Calculated properties

Q: What does DFT (PBE) give for Fe₃Si (space group Pm3̄m, cubic)?
A: The total magnetic moment per atom is 1.56 μB/atom.
In experiments on Fe3Si (Fm-3m), the saturation moment per atom is 1.2 μB (saturation magnetization).

Q: What does DFT (PBE) give for V₂Pd₄Si₃ (space group Amm2, orthorhombic)?
A: The DOS within ~0.2 eV of E_F is 0.532 states/eV per atom.

Task: estimate the DFT-LDA result for BiSb₃Se₃Te₃ (space group R3m, rhombohedral) (at 6 GPa).
Answer: average volume per atom 26.2 A^3/atom

Task: estimate the WC result for Ti₂BSn (space group P6₃/mmc, hexagonal).
Answer: DOS within ~0.2 eV of E_F 0.352 states/eV per atom